Calculated properties

elpasolite Cs2NaInCl6
functional: PET-MAD-S 1.6 (machine-learned potential)
average volume per atom: 29.4 Å³/atom

CdHg2ZnTeS3 in Amm2, no. 38
functional: Stillinger-Weber (force field)
average volume per atom: 25.8 Å³/atom

Na2TiCl6 in P-3m1, no. 164
functional: r2SCAN+SOC
average volume per atom: 26.5 Å³/atom

CaSnTe2 in P4/mmm, no. 123, biaxially strained by -4.5% in the (001) plane
functional: revTPSS
average volume per atom: 29.5 Å³/atom

ZrTe in P-6m2, no. 187, +1.5% uniaxial strain parallel to [11-20]
functional: DFT-LDA
average volume per atom: 23.1 Å³/atom
measured: unstrained ZrTe (P-6m2): volume = 23.68 Å³/atom (diffraction)

Sr3Cu2AgAs3 in R32, no. 155
functional: PET-OMat-S (machine-learned potential)
average volume per atom: 23.9 Å³/atom

BeO in F-43m
functional: AFQMC
average volume per atom: 6.9 Å³/atom
measured: BeO (P63mc): volume = 6.90 Å³/atom (diffraction)

Y2ZrScP2 in Immm, no. 71
functional: PET-OMAD-S (machine-learned potential)
average volume per atom: 20.1 Å³/atom

Ca4BiSeSI in I-4m2, no. 119
functional: HSE06 hybrid DFT
average volume per atom: 29.8 Å³/atom

ZrCu4Al in F-43m, no. 216
functional: DFT-LDA
average volume per atom: 13.2 Å³/atom

SrCo2Sn2 in I4/mmm
functional: BEEF-vdW
average volume per atom: 21.8 Å³/atom

AgS2 in Cc, no. 9
functional: DFT (PBEsol)
average volume per atom: 20.6 Å³/atom

Ni2CuSn in I4/mmm, no. 139, biaxially strained by +2% in the (001) plane
functional: r2SCAN meta-GGA
average volume per atom: 13.0 Å³/atom
measured: unstrained Ni2CuSn (Fm-3m): volume = 13.05 Å³/atom (diffraction)

TaRhCoZn in I-4m2, no. 119, under 20 GPa pressure
functional: r2SCAN-L
average volume per atom: 12.8 Å³/atom

ordered Ga0.875Al0.125 in P-6m2, no. 187
functional: PET-MAD-S 1.6 (machine-learned potential)
average volume per atom: 17.3 Å³/atom

Ag2Cu2TiTe4 in I-42m, -0.75% biaxial strain in the (001) plane
functional: PET-MAD-S 1.6 (machine-learned potential)
average volume per atom: 26.5 Å³/atom